| compound | space group | method | result | measured |
|---|---|---|---|---|
| MgCdInAsSe2 | P63mc | ensemble Monte Carlo (on r2SCAN's valleys corrected by HSE06) | average electron velocity over the first 50 nm at 100 kV/cm 4.42 10⁷ cm/s; electron drift velocity at 100 kV/cm 0.91 10⁷ cm/s | - |
| monoclinic BaAl4SnTe8 | C2, no. 5 | PBE0 | magnetic moment 0.0 μB per atom | - |
| (102) tetragonal Sc2GaGeO2 surface | P4/mmm, no. 123 | GGA-PBEsol | surface energy σ 1.0 J/m^2 | - |
| triclinic Mo8O15N | P1, no. 1 | r²SCAN | heat of formation -2.0 eV/atom | - |
| BaBi2O4 | P-1 | r2SCAN+rVV10 | bulk modulus K 40 GPa | - |
| Os2IrAl4 | I4/mmm | r²SCAN | magnetic moment 0.0 μB per atom | - |
| Sc3OsC4 | Immm | r2SCAN+rVV10 | cell volume per atom 11 Å³/atom | volume = 11.51 Å³/atom (293 K, diffraction) |
| tetragonal Lu2PSe | P4/mmm, no. 123 | r2SCAN+rVV10 | plasma frequency along the a axis 5.30 eV; b-axis plasma frequency 5.30 eV; c-axis plasma frequency 5.46 eV; free-carrier plasma frequency along the direction where it is highest 5.46 eV | - |
| hexagonal PaTcGe | P-62m, no. 189 | r²SCAN | cell volume per atom 19 Å³/atom | - |
| HfTiO4 | P21/c | r²SCAN | cell volume per atom 12 Å³/atom | - |
| orthorhombic YPS | Pnma, no. 62 | HSE | magnetic moment 0.0 μB per atom | - |
| Cs2MnZrNb2O6F6 | C2/m | r2SCAN+U+rVV10 | heat of formation -3.2 eV/atom | - |